Formula & Symmetry & System & Functional & Result & lab value \\
\hline
Ti4N4IBr3 & P4mm & - & DFT (r2SCAN) & formation energy -1.51 eV per atom & - \\
monoclinic Ti5NbC6 & C2/m & (131) surface & DFT (r2SCAN) & surface formation energy 1.68 J/m² & - \\
triclinic (BF3)(CF4)2(ClO2F) & P1 & - & r²SCAN+rVV10 & K_0 9 GPa & - \\
orthorhombic Ta2VN5 & Cmcm & - & DFT (r2SCAN) & mass density 8.22 g/cm^3; E_hull (compound itself excluded from the hull) 171 meV/atom; energy of cohesion 6.58 eV per atom & - \\
BiTe & P-3m1 & - & r²SCAN+rVV10 & average C_abs/V of a small sphere in water (λ = 400–700 nm) 6.4 μm² per μm³ & - \\
rhombohedral perovskite LaAlO3 & - & temperature: 300 & hybrid DFT (HSE06) & c-axis lattice thermal conductivity at room temperature from the Boltzmann transport equation with HSE06 10.33 W/m·K & thermal conductivity 11.5 W/(m K) (295 K, dc heated bar) \\
tetragonal LaYTi2O5S2 & I4mm & (101) surface & DFT (r2SCAN) & surface formation energy 1.00 J/m² & - \\
Be2GeO4 & R-3 & temperature: 300 & DFT (r2SCAN) & lattice thermal conductivity along the most conductive direction at room temperature (BTE, r2SCAN) 42.88 W/m·K; average lattice thermal conductivity κ_L at room temperature without isotope scattering (Boltzmann transport equation, r2SCAN) 34.45 W/m·K; four-phonon scattering fraction for heat-carrying modes at room temperature from the Boltzmann transport equation with r2SCAN 3.0 %; thermal-conductivity-weighted median phonon mean free path at room temperature from r2SCAN BTE calculations 239.7 nm; κ_ph,a (300 K, r2SCAN BTE) 27.61 W/m·K; lattice contribution to the thermal conductivity along b at room temperature (Boltzmann transport, r2SCAN meta-GGA) 27.61 W/m·K & - \\